{"formula": "N2SiZn", "sg": "R3m, #160", "case": "cell parameters taken from ZnGeN2", "xc": "PBE", "remark": "without LO-TO splitting", "top zone-centre optical mode [cm⁻¹]": 904}
{"formula": "Zn2SSe", "sg": "P3m1", "case": "-1.5% uniaxial strain along [11-20]", "xc": "PET-OMat-S (machine-learned potential)", "remark": "without LO-TO splitting", "top zone-centre optical mode [cm⁻¹]": 283}
{"formula": "hexagonal SZn", "case": "+2% (0001) biaxial strain, out-of-plane dimension fixed", "xc": "PET-MAD-S 1.6 (machine-learned potential)", "remark": "without LO-TO splitting", "top zone-centre optical mode [cm⁻¹]": 322, "lab value": "unstrained SZn (F-43m): highest zone-centre phonon = 277.5 cm⁻¹ (16 K, Raman scattering)"}
{"formula": "GeO4Zr", "sg": "P-4m2, #115", "xc": "PBE", "remark": "without LO-TO splitting", "top zone-centre optical mode [cm⁻¹]": 674, "lab value": "GeO4Zr (I41/a): highest zone-centre phonon = 802 cm⁻¹ (powder, Raman spectroscopy)"}